DFT results

Crystal & Space group & Method & Result & observed \\
\hline
Sr2Pt4Ga3Al & P-4m2, #115 & r²SCAN & lattice constant a 4.239 Å; lattice constant c 10.88 Å; density 10.13 g/cm³; mean distance to the nearest neighbour 2.692 Å; shortest distance from Al to its first shell of neighbours 2.550 Å; longest distance from Al to its first shell of neighbours 2.550 Å & - \\
C5BCl2MnO5 & Fdd2, #43 & HSE06+D3 & lattice constant a 6.800 Å; lattice constant b 23.95 Å; lattice constant c 12.11 Å; density 1.863 g/cm³; mean distance to the nearest neighbour 1.324 Å; shortest distance from O to its first shell of neighbours 1.141 Å & a = 6.776, b = 23.778, c = 12.024 Å (173 K, diffraction, on the paper's own axes) \\